Crystal, Symmetry, System, Functional, Remark, Result, expt.
SrNiF6, R-3m, -, r2SCAN+rVV10, -, mean atomic volume 11.8 Å³/atom, volume 12.02 Å³/atom (diffraction)
NbW6Mo, P4/mmm, "Ta substituting for Nb, 1 in 4", optB88-vdW, doubtful: it includes the strain energy of another functional's geometry, ΔE_sub -0.11 eV, -